Simulation summary

Task: estimate the GGA-PBEsol result for RhCuAl4 in I422.
Answer: density of states N(E) averaged over approximately E_F ± 0.4 eV 0.420 states/eV per atom

Q: What does GGA-PBEsol give for an atomically thin sheet of rhombohedral MoS2 (N = 3 layers) (remark: doubtful)?
A: The valence band maximum below the vacuum level is 5.25 eV.
Experiment gives MoS2 (2H monolayer, P63/mmc) an ionisation energy of 6.02 eV (monolayer, UPS).